| crystal | space group | system | functional | result | measured |
|---|---|---|---|---|---|
| LiCl (lithium chloride) | No. 166 | S substituting for Cl, doped with 6.25% sulfur and biaxially strained by +1% in the (111) plane | HSE06@PBE | computed largest energy gap near the Fermi level 5.058 eV; computed gap between the highest occupied and lowest unoccupied levels 1.724 eV; net spin magnetisation per cell 1 μ_B; maximum local spin moment 0.406 μ_B | undoped LiCl (Fm-3m): band gap = 9.5 eV (approximate, exciton absorption not clearly separated, optical absorption) |
| γ-GaSe | R3m | neutral Se-on-Ga antisite (site 2 of 2), 28-atom cell | PBE+D3(BJ) | computed largest energy gap near the Fermi level 0.621 eV; computed gap between the highest occupied and lowest unoccupied levels 0.000 eV | undoped GaSe (R3m): band gap = 2.0 eV |
| Sb₆SeTe₈ | No. 1 | neutral Sb vacancy (site 1 of 6), simulation box of 30 atoms | HSE06 | computed largest energy gap near the Fermi level 0.663 eV; computed gap between the highest occupied and lowest unoccupied levels 0.000 eV | - |
| GaAl2N3 | P3m1 | neutral Ga-on-Al antisite (site 1 of 2), 24-atom cell | HSE06@PBE | computed largest energy gap near the Fermi level 4.248 eV; computed gap between the highest occupied and lowest unoccupied levels 4.248 eV | GaAl2N3 (alloy, P63mc): band gap = 4.87 eV (film, optical transmittance and reflectance) |
| HfZrO4 | P21/m | neutral Hf-on-Zr antisite, 24-atom cell | HSE06@PBE | computed largest energy gap near the Fermi level 6.316 eV; computed gap between the highest occupied and lowest unoccupied levels 6.316 eV | - |
| HfZr3O8 | Pmm2 | neutral O vacancy (site 6 of 6), 24-atom cell | HSE06@PBE | computed largest energy gap near the Fermi level 3.470 eV; computed gap between the highest occupied and lowest unoccupied levels 1.966 eV | - |
| In₃Al₂GaN₆ (indium aluminum gallium nitride) | No. 8 | - | HSE06 | computed largest energy gap near the Fermi level 1.758 eV; computed gap between the highest occupied and lowest unoccupied levels 1.758 eV | - |
| As₂Ga₂In₃P₃ | No. 8 | - | r2SCAN+rVV10 | computed largest energy gap near the Fermi level 0.538 eV; computed gap between the highest occupied and lowest unoccupied levels 0.538 eV | - |